Calculated properties

When double perovskite Ba2FeMoO6 is calculated with PBE+U, the largest on-site spin moment is 4.160 μ_B. In experiments on Ba2FeMoO6 (Fm-3m), the ordered moment is 4.1 μB (for Fe, 10 K, neutron powder diffraction).

We ran PET-OMAD-S+D3(BJ) (machine-learned potential) on trigonal Ag3AuI4 [P3m1, no. 156] (-1.5% equibiaxial strain in (0001), other strain components zero) and found that its E(ε) − E(0) is 3.163 meV atom⁻¹ and its mean in-plane stress (negative in compression) is -1.249 GPa.

We ran DFT (PBE) on BaNCSCl [P21/m] (+3% uniaxial strain along [010]) and found that its εs is 8.4.

When cubic Na3SbS4 [I-43m, no. 217] ([111] axis strained uniaxially by -2%) is calculated with MACE-MPA-0+D3(BJ) (machine-learned potential), the volume is 22.1 A^3/atom. Experimentally, unstrained Na3SbS4 (P-421c) has a volume of 23.39 Å³/atom (diffraction).

We ran DFT (PBEsol) on rhombohedral Li3Fe3PdO8 [R-3m, no. 166] ((0001)-plane biaxial strain: +0.8%) (remark: doubtful: two programs disagree under PBEsol) and found that its DOS within ~0.4 eV of EF is 0.394 states/eV per atom.

We ran DFT (PBEsol) on Zr4C3N [Pm-3m] (remark: doubtful: it includes the strain energy of another functional's geometry) and found that its formation energy from the elements is -1.23 eV per atom.

When orthorhombic LiRh3 [Imm2, no. 44] ((100)-plane biaxial strain: +0.8%) is calculated with PET-MAD-S 1.6 (machine-learned potential), the E(ε) − E(0) is 1.758 meV atom⁻¹ and the mean in-plane stress (negative in compression) is 2.609 GPa.

We ran r2SCAN meta-GGA on Ca5Mn4O12 [P-62m] and found that its net magnetic moment μ is 0.67 μ_B/atom.

We ran SevenNet-l3i5 (machine-learned potential) on hexagonal Mn2NAs [P-6m2, no. 187] and found that its bulk modulus B0 is 277 GPa.

We ran DFT-LDA on Hf3Ta2Ga3 [P63/mcm] and found that its formation energy from the elements is -0.48 eV per atom.

We ran MACE-MPA-0+D3(BJ) (machine-learned potential) on AlBN2 [R3] and found that its volume is 9.7 A^3/atom.

When cubic Mn3Ga [Pm-3n, no. 223] ([111] axis strained uniaxially by +1%) is calculated with r2SCAN meta-GGA (remark: doubtful), the E(ε) − E(0) is 0.591 meV atom⁻¹ and the uniaxial stress (+ tensile, − compressive) is 1.365 GPa.

We ran PET-OMAD-S (machine-learned potential) on YAlN2 [C2/m] and found that its G_VRH is 56.92 GPa, its E_Hill is 148.9 GPa, its Hill-averaged Poisson ratio is 0.308, its speed of sound (longitudinal, polycrystalline) is 6.876 km/s, its vt (polycrystal) is 3.620 km/s and its Debye temperature (elastic) is 502.9 K.

We ran DFT (PBEsol) on a sheet of MoS2 and found that its conduction band minimum below the vacuum level is 4.12 eV.

When tetragonal KSrHfBiO6 [P42/mmc, no. 131] is calculated with HSE06@PBE, the calculated band gap Eg is 2.19 eV.

When columbite TiO2 ((010)-plane biaxial strain: +0.5%) is calculated with DFT (PBEsol), the unit-cell parameter a is 4.564 angstrom, the b is 5.470 angstrom, the c-axis length is 4.910 angstrom, the ρ is 4.327 g cm⁻³, the average nearest-neighbor distance is 1.875 angstrom and the shortest bond length from Ti to its first coordination sphere is 1.875 angstrom. As measured, TiO2 (Pbcn) has a = 4.531, b = 5.501, c = 4.906 Å (powder, on the paper's own axes). As measured, unstrained TiO2 (srilankite, Pbcn) has a density of 4.37 g/cm³.

When trigonal ordered In0.5Ga0.5Sb [P3m1, no. 156] ((0001)-plane biaxial strain: -1%) is calculated with DFT (PBEsol), the strain perpendicular to the (0001) plane is 0.521 %.

We ran DFT (PBEsol) on rock-salt CdTe [Fm-3m, no. 225] and found that its bulk modulus B0 is 57 GPa. In experiments on CdTe (Fm-3m), the bulk modulus is 68.7 GPa (6-coordinate, high-pressure phase).

When trigonal In2PdSn [P3m1, no. 156] is calculated with DFT (PBE) (remark: doubtful), the Fermi-surface average of vF is 7.650 10⁵ m/s.

We ran DFT-LDA on orthorhombic Mg4CaO5 [Immm, no. 71] and found that its volume is 9.9 A^3/atom.

We ran MACE-MPA-0 (machine-learned potential) on trigonal Ca3SrNb2O9 [P-3m1, no. 164] and found that its volume is 15.8 A^3/atom.

When monoclinic ordered Hf0.25Ti0.75O2 [C2/m, no. 12] ((100)-plane biaxial strain: -1%) is calculated with GFN1-xTB (tight binding), the reciprocal of the direction-averaged inverse hole effective mass is 0.821 mₑ, the E(ε) − E(0) is 1.450 meV atom⁻¹ and the mean in-plane stress (negative in compression) is -2.372 GPa.

When tetragonal BaEu2SiO5 [I4/mcm, no. 140] is calculated with PBE+U, the formation energy from the elements is -3.31 eV per atom.

We ran DFT (PBEsol) on HfNbN2 [P-6m2] (at 15 GPa) and found that its volume is 10.4 A^3/atom.